Calculated properties

| Compound | Space group | Functional | Bulk modulus K [GPa] | measured |
|---|---|---|---|---|
| L10 CuAu | P4/mmm | r2SCAN+rVV10 | 168 | CuAu (alloy, Fm-3m): bulk modulus = 163 GPa ((C11+2C12)/3 from measured elastic constants) |